DFT results

* monoclinic YTaO4 (P2_1, #4): DFT (PBEsol) computed band gap 3.06 eV; vs experiment: YTaO4 (phase not stated): optical gap 5.2 eV (luminescence excitation spectrum)
* Ruddlesden-Popper Ba2SnO4: HSE06@PBE computed band gap 4.34 eV
* monoclinic Hf2ZrSe6 (C2/m, #12), ultrathin sheet, 2 ML: HSE06@PBE computed band gap 1.13 eV
* zincite (ZnO): hybrid DFT (HSE06) computed band gap 2.41 eV; vs experiment: band gap 3.2 eV (300 K)
* monoclinic ordered Mg0.5Zn0.5Br2 (P2/m, #10), ultrathin sheet, 1 ML: PBE+D4 computed band gap 3.51 eV
* cubic SnS2 (Fd-3m, #227): HSE06@PBE computed band gap 2.02 eV; vs experiment: SnS2 (hexagonal, P-3m1): band gap 2.3 eV
* GaAl2P3 (P3m1): PBE0@PBE computed band gap 2.89 eV
* naquite (FeSi), (0 0 1) facet, 4.4 Å thick film: DFT (PBE) (remark: doubtful: so small a gap may close between the k-points) computed band gap 0.03 eV; vs experiment: bulk FeSi (B20, P213): band gap 0.05 eV (at low temperature, approximate)
* orthorhombic ordered In0.5Al0.5P (Pmn2_1, #31), (1 0 0) facet, 8.0 Å thick film: DFT (r2SCAN) computed band gap 2.25 eV; vs experiment: In0.5Al0.5P (alloy, F-43m): smallest direct gap 2.69 eV (film, 5 K)
* PbSnI4 (P2/m), sheet, 2 layers: HSE06@PBE computed band gap 2.76 eV
* tetragonal ordered PbSe0.5Te0.5 (P4/mmm, #123): MS2 computed band gap 0.00 eV; vs experiment: PbSe0.5Te0.5 (alloy, Fm-3m): band gap 0.3 eV (300 K, optical gap)
* orthorhombic Al2ZrO5 (Cmcm, #63): HSE06@PBE computed band gap 6.75 eV